With PBE+D3(BJ), we obtain for AlGa₇P₈ in P4̄m2 a calculated largest energy gap near the Fermi level of 1.532 eV and a calculated HOMO-LUMO gap of 1.532 eV. Measurements on Si0.5Ge0.5 (alloy, amorphous) find an optical gap of 1.43 eV (film, hydrogenated a-Si,Ge:H, about 50 at.% Ge, magnetron sputtered, Tauc plot). With DFT (PBE), we obtain for Ga at the Si position in zincblende GeSi in F4̄3m (substituted fraction x = 1/16) a calculated largest energy gap near the Fermi level of 0.601 eV and a calculated HOMO-LUMO gap of 0.000 eV. As measured, SnO2 (tetragonal, P42/mnm) has a band gap of 3.54 eV (300 K). With HSE06@PBE, we obtain for SnO2 in P3221 a calculated largest energy gap near the Fermi level of 3.358 eV and a calculated HOMO-LUMO gap of 3.358 eV. Calculations on a neutral Si interstitial in Ge₃N₈Si₃ in C2 (28 atoms per supercell) with PBE0 yield a calculated largest energy gap near the Fermi level of 3.230 eV and a calculated HOMO-LUMO gap of 3.230 eV. Calculations on a neutral vacancy on the C sublattice (next to 4 C) in C₃Si in R3m (-0.75% biaxial strain in the (0001) plane (cubic {111}), 28-atom supercell) with TPSS yield a calculated largest energy gap near the Fermi level of 0.355 eV and a calculated HOMO-LUMO gap of 0.000 eV. Calculations on Be₃CdHgSe₅ in Imm2 with PBEsol+D3(BJ) yield a calculated largest energy gap near the Fermi level of 1.072 eV and a calculated HOMO-LUMO gap of 1.072 eV. In the lab, Ba2O6ScTa (Fm-3m) shows a band gap of 4.66 eV (powder, diffuse reflectance). Calculations on Ba₂O₆ScTa in P4/mmm with vdW-DF-C09 yield a calculated largest energy gap near the Fermi level of 1.010 eV and a calculated HOMO-LUMO gap of 1.010 eV. With HSE06@PBE, we obtain for a nanosheet of SSeW (-1% in-plane biaxial strain) a calculated largest energy gap near the Fermi level of 2.316 eV and a calculated HOMO-LUMO gap of 2.316 eV. Calculations on a neutral Ge vacancy in GeSi3 in R3m (under +1.5% of biaxial strain in the (0001) plane ({111} on the underlying cubic axes), 28-atom cell) with DFT (r2SCAN) yield a calculated largest energy gap near the Fermi level of 0.253 eV and a calculated HOMO-LUMO gap of 0.000 eV. Calculations on AgNa₃S₂ in Ibam with PBE+D3(BJ) yield a calculated largest energy gap near the Fermi level of 2.162 eV and a calculated HOMO-LUMO gap of 2.162 eV. Measurements on CeO2 (Fm-3m) find a band gap of 3.23 eV (fluorite, diffuse reflectance). With DFT (PBEsol), we obtain for ceria (CeO₂) in Fm3̄m a calculated largest energy gap near the Fermi level of 1.966 eV and a calculated HOMO-LUMO gap of 1.966 eV. Calculations on CdHgTe₆Zn₄ in P3m1 with DFT (PBE) yield a calculated largest energy gap near the Fermi level of 0.255 eV and a calculated HOMO-LUMO gap of 0.255 eV. Calculations on a neutral Hf-on-Zr antisite defect in HfO₈TiZr₂ in C222 (36 atoms per supercell) with r2SCAN+rVV10 yield a calculated largest energy gap near the Fermi level of 3.456 eV and a calculated HOMO-LUMO gap of 3.456 eV. With hybrid DFT (HSE06), we obtain for GePt₂SiTi₂ in P4̄m2 a calculated largest energy gap near the Fermi level of 1.641 eV and a calculated HOMO-LUMO gap of 1.641 eV. In experiments on Al2O3 (C2/m), the band gap is 7.4 eV (θ). With DFT (PBE), we obtain for theta-alumina a calculated largest energy gap near the Fermi level of 4.664 eV and a calculated HOMO-LUMO gap of 4.664 eV. Calculations on Mo at the vanadium position in AlAuO₇V₂ in C2 (substituted fraction x = 1/6) with revPBE yield a calculated largest energy gap near the Fermi level of 1.519 eV and a calculated HOMO-LUMO gap of 0.000 eV. With HSE06@PBE, we obtain for yttrium oxytelluride (Y₂O₂Te) in I4/mmm a calculated largest energy gap near the Fermi level of 1.722 eV and a calculated HOMO-LUMO gap of 1.722 eV. With BLYP, we obtain for Pb at the Sc position (site 1 of 2) in AlN₄Sc₃ in R3̄m (substituted fraction x = 1/12) a calculated largest energy gap near the Fermi level of 0.607 eV and a calculated HOMO-LUMO gap of 0.000 eV. Calculations on a neutral B-on-Ga antisite defect in calcite-type gallium borate (40 atoms per supercell) with HSE06@PBE yield a calculated largest energy gap near the Fermi level of 5.203 eV and a calculated HOMO-LUMO gap of 5.203 eV. With DFT (r2SCAN), we obtain for a neutral vacancy on the Ge sublattice in beta-germanium nitride (28 atoms per supercell) a calculated largest energy gap near the Fermi level of 0.540 eV and a calculated HOMO-LUMO gap of 0.483 eV. Calculations on AuLiS in Fddd with DFT (PBE) yield a calculated largest energy gap near the Fermi level of 1.574 eV and a calculated HOMO-LUMO gap of 1.574 eV. Calculations on a neutral Al-on-In antisite (site 2 of 3) in In3GaAl2N6 in P3m1 (36-atom cell) with HSE06@PBE yield a calculated largest energy gap near the Fermi level of 1.763 eV and a calculated HOMO-LUMO gap of 1.763 eV. With DFT (PBE), we obtain for a neutral S vacancy (next to 1 Al and 2 Ga) in GaAlS3 in P-1 (30-atom cell) a calculated largest energy gap near the Fermi level of 1.264 eV and a calculated HOMO-LUMO gap of 1.264 eV. Calculations on a neutral vacancy on the O sublattice (next to 3 Al) in Al₄O₈Sn in C2/m (26 atoms per supercell) with DFT (r2SCAN) yield a calculated largest energy gap near the Fermi level of 3.136 eV and a calculated HOMO-LUMO gap of 3.136 eV.